Benchmark for ThNi2 (P6/mmm)

Lattice constant a. Calculations give 4.075 Å with r2SCAN meta-GGA and 4.06 Å with GGA-PBEsol. In the lab it is 3.95 Å (AlB2 type, X-ray diffraction).

Volume. Calculations give 18.33 Å³/atom with MACE-MPA-0 (machine-learned potential), 17.61 Å³/atom with GGA-PBEsol, 17.88 Å³/atom with r²SCAN+rVV10, 18.25 Å³/atom with PET-OMat-S (machine-learned potential), 18.11 Å³/atom with r2SCAN meta-GGA, 17.11 Å³/atom with DFT-LDA, 18.44 Å³/atom with GGA-PBE and 18.83 Å³/atom with rVV10. Experiment gives 17.47 Å³/atom (diffraction) and 17.34 Å³/atom (diffraction).

Lattice constant c. Calculations give 3.7 Å with GGA-PBEsol and 3.778 Å with r2SCAN meta-GGA. In the lab it is 3.845 Å (diffraction), 3.844 Å (AlB2 type) and 3.856 Å (diffraction).